Simulation summary

PET-OMat-S (machine-learned potential) gives L12 Pt3Ag in Pm-3m (+0.5% biaxial strain in the (110) plane) a volume of 16.1 Å³ per atom. In experiments on unstrained Pt3Ag (Pm-3m), the volume is 14.83 Å³/atom (diffraction). PET-OMAD-S (machine-learned potential) predicts that FeZn13 in C2/m (+1.6% biaxial strain in the (001) plane, other dimensions held) has an energy relative to the unstrained cell of 4.425 meV/atom and a mean in-plane stress, positive in tension of 3.098 GPa. r²SCAN+D3(BJ) predicts that LaMg2 in #194 (using the CaMg2 cell parameters) has a theoretical band gap of 0.00 eV. As measured, unstrained LaMg2 (C15, Fd-3m) has a band gap of 0 eV (a metal, no gap). DFT-LDA predicts that CuPt-ordered In2PAs in R3m (remark: doubtful) has an elastic constant C44 of 26.55 GPa, a Poisson's ratio (Hill average) of 0.300, a Vickers hardness (empirical estimate) of 4.463 GPa, a longitudinal speed of sound in a polycrystal of 4.415 km/s, a transverse speed of sound in a polycrystal of 2.360 km/s and an elastic Debye temperature of 264.1 K. r2SCAN meta-GGA predicts that In5PSb4 in R3m has a theoretical band gap of 0.00 eV. EAM (force field) predicts that Pd has a shear modulus (Hill average) of 49.33 GPa, a Young's modulus (Hill average) of 136.5 GPa, an elastic constant C11 of 232.6 GPa, an elastic constant C12 of 175.6 GPa and an elastic constant C44 of 71.23 GPa. Experiment gives it a shear modulus of 48 GPa (fcc, 293 K), a Young's modulus of 121 GPa (fcc, 293 K, dynamic), a C11 of 221 GPa (fcc, single crystal), a C12 of 176 GPa (single crystal, 300 K) and a C44 of 71.7 GPa (single crystal, 300 K, adiabatic). DFT (PBE) gives rocksalt HfN in #225 a density of states within about 0.2 eV of the Fermi level of 0.301 states/eV per atom and a mean Fermi velocity of 10.98 10⁵ m/s. DFT (PBE) predicts that hcp Y in P63/mmc has a resistivity times mean free path, ρλ (in the basal plane) of 15.12 10⁻¹⁶ Ω m² and a resistivity times mean free path, ρλ (along c) of 6.382 10⁻¹⁶ Ω m². DFT (PBE) predicts that Ba2ZrSnO6 in #123 has a volume of 15.2 Å³ per atom. DFT (PBE) predicts that CuGe3SSe3 in #160 has a density of 5.578 g/cm³, a mean distance to the nearest neighbour of 2.644 Å, a lattice constant a of 3.855 Å, a lattice constant c of 38.20 Å and a mean distance from the Cu site to its 6 nearest neighbours of 2.655 Å. DFT (PBEsol) predicts that D022 TiAl3 (under 6 GPa pressure) has a volume of 14.8 Å³ per atom. vdW-DF gives Ga4AsSb3 in #42 (remark: doubtful: it includes the strain energy of another functional's geometry) an energy relative to the Pmm2 order of -2.542 meV/atom. DFT (PBE) gives Y2TaNbO8 in #3 (under 12 GPa pressure) a longest distance from O to its first shell of neighbours of 1.958 Å and a change in volume of -6.962 %. rVV10 gives BaI2 in #166 a lowest optical phonon at the zone centre (negative if imaginary) of 25.29 cm⁻¹. PET-OMAD-S (machine-learned potential) predicts that Y2Sc2InN5 in #139 (-2.4% biaxial strain parallel to (001)) has a volume of 12.4 Å³ per atom. DFT (PBE) predicts that LiZn3B in #191 (under 6 GPa pressure) has a density of states within about 0.2 eV of the Fermi level of 0.238 states/eV per atom.